First-principles data

1. AlFGe₃HKMg₆O₁₄ (P1): r2SCAN cell volume per atom 11.8 A^3/atom
2. FeGa₂Pt₄ (Ibam): r2SCAN cell volume per atom 15.0 A^3/atom
3. Al₂Ni₆O₉ (P3̄1m): HSE06 cell volume per atom 9.2 A^3/atom
4. La2CuAlO6 (R-3): r2SCAN cell volume per atom 11.3 A^3/atom
5. Cu₁₂OTi₂ (P3̄): r2SCAN cell volume per atom 11.6 A^3/atom
6. Ba₃O₁₆Ru₄ (P4̄): r2SCAN cell volume per atom 17.4 A^3/atom
7. Al₂O₃PbSr₂ (R32): r2SCANh cell volume per atom 19.9 A^3/atom
8. LaNaTe₂ (R3̄m): r2SCAN+rVV10 cell volume per atom 34.1 A^3/atom
9. Be3(SH)2Se2 (Fdd2): r2SCAN+rVV10 cell volume per atom 15.9 A^3/atom
10. BaCo₂F₁₂Fe₂Pb (Cc): HSE06 cell volume per atom 15.3 A^3/atom
11. LiRhSn (Cmcm): PBEsol cell volume per atom 17.0 A^3/atom
12. Al₁₀Ca₃Mg₃Te₂₀ (R3): r2SCAN cell volume per atom 32.7 A^3/atom
13. SiTe₂Ti₂ (R3̄m): r2SCAN+rVV10 cell volume per atom 22.4 A^3/atom
14. Ag₉Li₇Pt₂Sn₆ (P3m1): r2SCAN cell volume per atom 17.4 A^3/atom
15. ζ-O₅V₂: r2SCANh cell volume per atom 12.4 A^3/atom [expt.: O5V2 (Pmmn): volume 12.80 Å³/atom (292 K, diffraction)]
16. CuGa₂Rh (P2₁): r2SCAN+rVV10 cell volume per atom 13.6 A^3/atom